DFT results

At the hybrid DFT (HSE06) level, AgCuCdSnSe4 (I-4) shows a calculated VBM–CBM gap of 0.60 eV.
According to G0W0 with spin-orbit coupling, MgSnAsP (Cc) has a calculated VBM–CBM gap of 1.78 eV.
At the hybrid DFT (HSE06) level, HgGa4Sb4Te (Cm) shows a calculated VBM–CBM gap of 0.62 eV.
According to DD-RSH-CAM with spin-orbit coupling, Mg2GaSbN4 (Pc) has a calculated VBM–CBM gap of 3.50 eV.
According to hybrid DFT (HSE06), Rb2U3O8(TeO3)2 (P-1) has a calculated VBM–CBM gap of 3.89 eV.
According to hybrid DFT (HSE06), CuMg2GaTe4 (I-42m) has a calculated VBM–CBM gap of 1.90 eV.
According to hybrid DFT (HSE06), SrSiO3 (P-1) has a calculated VBM–CBM gap of 6.19 eV.
According to DFT (r2SCAN), ZnNb3S6 (P6_322) has a calculated VBM–CBM gap of 0.00 eV.
As measured, ZnAl2Se4 (I-4) has a band gap of 3.52 eV (at 13 K, by optical spectroscopy, on a single crystal). At the DD-r2SCANH with spin-orbit coupling level, ZnAl2Se4 (I-4) shows a calculated VBM–CBM gap of 3.80 eV.
Experimentally, Zn2TaN3 (alloy, P63mc) has a band gap of 2.4 eV (film, UV-Vis absorption). According to r2SCAN+rVV10, Zn2TaN3 (Cmc2_1) has a calculated VBM–CBM gap of 2.62 eV.
According to r2SCAN+rVV10, HgSbP (P3m1) has a calculated VBM–CBM gap of 0.00 eV.
At the hybrid DFT (HSE06) level, half-Heusler ErNiBi (F-43m) (remark: 4f levels left out) shows a calculated VBM–CBM gap of 0.28 eV.
At the hybrid DFT (HSE06) level, NaCaYMoO6 (P21) shows a calculated VBM–CBM gap of 4.10 eV.
At the hybrid DFT (HSE06) level, NaAlTe2 (I4/mcm) shows a calculated VBM–CBM gap of 2.07 eV.
At the r2SCANh level, ordered CuAlSe0.5S1.5 (C2) shows a calculated VBM–CBM gap of 2.77 eV.
According to hybrid DFT (HSE06), AlCr4S8 (F-43m) has a calculated VBM–CBM gap of 0.00 eV.
According to DD-RSH-CAM with spin-orbit coupling, Lu3TaO7 (C222_1) has a calculated VBM–CBM gap of 6.32 eV.
Measurements on CdSnAs2 (I-42d) find a band gap of 0.26 eV. At the hybrid DFT (HSE06) level, chalcopyrite CdSnAs2 shows a calculated VBM–CBM gap of 0.27 eV.
At the hybrid DFT (HSE06) level, Ga3AsTe2Se (Cm) shows a calculated VBM–CBM gap of 1.29 eV.
At the DFT (r2SCAN) level, UNi4Pt (F-43m) shows a calculated VBM–CBM gap of 0.00 eV.
According to vdW-DF-cx, Sn5Se6 (R-3m) has a calculated VBM–CBM gap of 0.00 eV.
According to hybrid DFT (HSE06), YZnPO (R-3m) has a calculated VBM–CBM gap of 2.02 eV.
According to hybrid DFT (HSE06), Sc(OH)3 (R-3) has a calculated VBM–CBM gap of 7.16 eV.
At the hybrid DFT (HSE06) level, zircon-type TaBO4 shows a calculated VBM–CBM gap of 5.21 eV.